Computed values

AlCs2O12Pu3 (R-3m) by HSE06 hybrid DFT → calculated least direct gap 2.60 eV
Al2La3Si4 (C2/m) by r2SCAN meta-GGA → interband ε2 (0.5 eV) 66, interband ε2 (0.75 eV) 45, interband ε2 (1 eV) 36, interband ε2 (1.25 eV) 32, interband ε2 (1.5 eV) 26, interband ε2 (2 eV) 13
BaCl8Ga2Hf (P2/m) by HSE06 hybrid DFT → calculated least direct gap 3.59 eV, calculated band gap with spin-orbit coupling 3.42 eV, calculated least direct gap with spin-orbit coupling 3.57 eV
CoGaZn (Pmmm) by r2SCAN meta-GGA → interband ε2 (0.5 eV) 25, interband ε2 (0.75 eV) 52, interband ε2 (1 eV) 76, interband ε2 (1.25 eV) 49, interband ε2 (1.5 eV) 23, interband ε2 (2 eV) 13
monazite-type O4PrV by HSE06 hybrid DFT (remark: 4f levels left out) → calculated band gap 5.10 eV [observed: O4PrV (I41/amd): band gap = 3.06 eV (optical absorption)]
CNbTa3 (C2/m) by r2SCAN meta-GGA → shear modulus 84.6 GPa, Young's modulus 225 GPa, Poisson ratio 0.33, density 13.8 g/cm³, hydrostatic bulk modulus 218 GPa, universal anisotropy index 0.55
Cl6In2Pa (P21/c) by r2SCAN+rVV10 → net moment 0.00 μB per atom
MnNbTa4 (P4/mmm) by r2SCAN meta-GGA → colour CIELAB (L*) 80, colour CIELAB (a*) 1, colour CIELAB (b*) 2, colour CIELAB (C*) 2
ordered LaIn0.2Al0.8 (P4/mmm) by r2SCAN meta-GGA → energy of formation -0.43 eV per atom
Ge3Ir4La2Zr (P-4m2) by r2SCAN meta-GGA → quadrupole coupling size (Zr) 19.6 MHz, highest NQR line (Zr) 5.88 MHz
NH4Sc(NH3)F4 (C2) by r2SCAN+rVV10 → mean Bader charge (Sc) 2.22 e, mean Bader charge (N) -1.21 e, mean Bader charge (H) 0.48 e, mean Bader charge (F) -0.79 e
Ti2VO2(PO4)2 (P21/c) by r2SCAN+U → electron density of states mass 7.3 m_e, effective density of conduction states at 300 K 5e+20 per cm³, distance to the next conduction band of its spin 0.03 eV, hole mass 41 m_e, hole density of states mass 16 m_e, effective density of valence states at 300 K 1.6e+21 per cm³
AlCa6Ga5 (Cmmm) by r2SCAN meta-GGA → elastic constant (C44) 45.1 GPa, elastic constant (C55) 47.3 GPa, elastic constant (C66) 12.5 GPa
AuInSr (Pnma) by r2SCAN meta-GGA → calculated band gap with spin-orbit coupling 0.00 eV
BaCaPt2Zn2 (P-3m1) by r2SCAN meta-GGA → permittivity at 633 nm (ε1) -3.7, permittivity at 633 nm (ε2) 18
Tl2UPu2S6 (C2/m) by r2SCAN+rVV10 → magnetisation 0.44 T